Task: estimate the LAK result for an O-for-N substitution (O_N) (site 5 of 7) in tetragonal scandium indium gallium nitride (Sc4InGa2N7) [I4mm] (dopant: O, 14.3%).
Answer: calculated largest eigenvalue gap in the neighborhood of the Fermi level 1.272 eV and calculated energy gap between occupied and unoccupied states 0.000 eV

Task: estimate the r2SCAN+D3(BJ)-ATM result for the neutral He interstitial (He_i) in orthorhombic cesium zinc sulfide (Cs2ZnS2) [Ibam] (30-atom simulation cell).
Answer: calculated largest eigenvalue gap in the neighborhood of the Fermi level 3.316 eV and calculated energy gap between occupied and unoccupied states 3.316 eV

Q: What does optB86b-vdW give for a Bi-for-Pt substitution (Bi_Pt) in trigonal PtS3Se5Sn3 [P3m1] (substitution level 1/4) (remark: doubtful: the moment doesn't fit the electron count, so bands are partly filled on this k-mesh)?
A: The calculated largest eigenvalue gap in the neighborhood of the Fermi level is 0.309 eV and the calculated energy gap between occupied and unoccupied states is 0.000 eV.

Q: What does HSE06 hybrid DFT give for Bi substituting for Rh in MgRhF6 [R-3] (1 in 4)?
A: The calculated largest eigenvalue gap in the neighborhood of the Fermi level is 1.851 eV and the highest spin magnetic moment among all atomic sites is 0.788 μ_B.

Task: estimate the CAM-B3LYP result for a neutral vacant Ba site (Vac_Ba) in tetragonal barium iridium oxide (Ba2IrO4) [P4/mmm] (28-atom simulation cell) (remark: not the ground state).
Answer: calculated largest eigenvalue gap in the neighborhood of the Fermi level 1.266 eV, calculated energy gap between occupied and unoccupied states 0.000 eV, total spin moment per cell 10 μ_B and highest spin magnetic moment among all atomic sites 1.165 μ_B
As measured, Ba2IrO4 (I4/mmm) has a band gap of 0.11 eV (film, 295 K, optical absorption edge).

Q: What does HSE06+D3(BJ) give for a neutral vacant Se site (Vac_Se) (next to 1 In) in trigonal yttrium indium selenide (YInSe3) [P3m1] (35-atom simulation cell)?
A: The calculated largest eigenvalue gap in the neighborhood of the Fermi level is 1.855 eV and the calculated energy gap between occupied and unoccupied states is 1.855 eV.

Task: estimate the PBE0 result for a S-for-Se substitution (S_Se) in rhombohedral As4Ga4HgSe [R3m] (substitution level 1/4).
Answer: calculated largest eigenvalue gap in the neighborhood of the Fermi level 1.633 eV and calculated energy gap between occupied and unoccupied states 1.633 eV

Task: estimate the BLYP result for tetragonal ordered ZnSn0.5Si0.5N2 [I-4].
Answer: calculated largest eigenvalue gap in the neighborhood of the Fermi level 1.586 eV and calculated energy gap between occupied and unoccupied states 1.586 eV

Q: What does rSCAN give for a Pt-for-Si substitution (Pt_Si) in post-perovskite magnesium metasilicate (dopant: Pt, 16.7%)?
A: The calculated largest eigenvalue gap in the neighborhood of the Fermi level is 2.927 eV and the calculated energy gap between occupied and unoccupied states is 2.927 eV.
In experiments on undoped MgSiO3 (enstatite, Pbca), the band gap is 8.8 eV (300 K, normal-incidence specular reflectance).

Task: estimate the HSE06 hybrid DFT result for a neutral O self-interstitial (O_i) in monoclinic ordered Sn0.75Ge0.25O2 [Cm] (36-atom simulation cell).
Answer: calculated largest eigenvalue gap in the neighborhood of the Fermi level 3.651 eV and calculated energy gap between occupied and unoccupied states 3.651 eV

Task: estimate the r2SCAN+D3(BJ)-ATM result for an In-for-Zr substitution (In_Zr) (next to 1 S and 5 Se) in monoclinic ordered Hf0.5Zr0.5S0.75Se1.25 [Pm] (substitution level 1/4).
Answer: calculated largest eigenvalue gap in the neighborhood of the Fermi level 0.762 eV and calculated energy gap between occupied and unoccupied states 0.000 eV

Task: estimate the GGA-PBEsol result for tetragonal AsCa4ClS2 [I4/mmm].
Answer: calculated largest eigenvalue gap in the neighborhood of the Fermi level 1.206 eV and calculated energy gap between occupied and unoccupied states 1.206 eV

Q: What does HISS give for tetragonal ordered Cs1.5K0.5S [P-4m2]?
A: The calculated largest eigenvalue gap in the neighborhood of the Fermi level is 3.144 eV and the calculated energy gap between occupied and unoccupied states is 3.144 eV.

Task: estimate the DFT-LDA result for trigonal Pb6SSe2Te3 [P3m1].
Answer: calculated largest eigenvalue gap in the neighborhood of the Fermi level 0.424 eV and calculated energy gap between occupied and unoccupied states 0.424 eV

Task: estimate the B3LYP result for chalcopyrite magnesium germanium arsenide.
Answer: calculated largest eigenvalue gap in the neighborhood of the Fermi level 1.486 eV and calculated energy gap between occupied and unoccupied states 1.486 eV

Q: What does r2SCAN+SOC give for a sheet of SSeW?
A: The calculated largest eigenvalue gap in the neighborhood of the Fermi level is 1.451 eV and the calculated energy gap between occupied and unoccupied states is 1.451 eV.

Task: estimate the GGA-PBEsol result for an As-for-S substitution (As_S) (site 4 of 5) in monoclinic ordered Mg0.125Zn0.875S0.625Te0.375 [Cm] (substitution level 1/10).
Answer: calculated largest eigenvalue gap in the neighborhood of the Fermi level 0.892 eV and calculated energy gap between occupied and unoccupied states 0.000 eV

Q: What does HSE06 hybrid DFT give for GeSiN2O [Cc]?
A: The calculated largest eigenvalue gap in the neighborhood of the Fermi level is 5.571 eV and the calculated energy gap between occupied and unoccupied states is 5.571 eV.

Q: What does HSE06 hybrid DFT give for a Bi-for-Hg substitution (Bi_Hg) in tetragonal AgCuHgSe4Si [I-4] (substitution level 1/4)?
A: The calculated largest eigenvalue gap in the neighborhood of the Fermi level is 0.418 eV and the calculated energy gap between occupied and unoccupied states is 0.000 eV.

Q: What does rSCAN give for a C-for-N substitution (C_N) in tetragonal HNRa [I4mm] (substitution level 1/8)?
A: The calculated largest eigenvalue gap in the neighborhood of the Fermi level is 0.503 eV and the calculated energy gap between occupied and unoccupied states is 0.000 eV.

Q: What does DD-RSH-CAM give for Ca substituting for Nb in rhombohedral KNbO3 [R3m] (1 in 7) (remark: doubtful)?
A: The calculated largest eigenvalue gap in the neighborhood of the Fermi level is 3.406 eV.

Q: What does HSE06 hybrid DFT give for an Au-for-Ag substitution (Au_Ag) in rhombohedral potassium silver fluoride (KAgF6) [R-3m] (substitution level 1/4)?
A: The calculated largest eigenvalue gap in the neighborhood of the Fermi level is 3.020 eV and the calculated energy gap between occupied and unoccupied states is 3.020 eV.

Task: estimate the HSE06 hybrid DFT result for monoclinic ClH2NdO2 [P21/m].
Answer: calculated largest eigenvalue gap in the neighborhood of the Fermi level 5.479 eV, calculated energy gap between occupied and unoccupied states 5.479 eV and highest spin magnetic moment among all atomic sites 2.905 μ_B

Q: What does HSE06+D3(BJ) give for Hf4TiS10 [P-3m1]?
A: The calculated largest eigenvalue gap in the neighborhood of the Fermi level is 1.276 eV and the calculated energy gap between occupied and unoccupied states is 1.276 eV.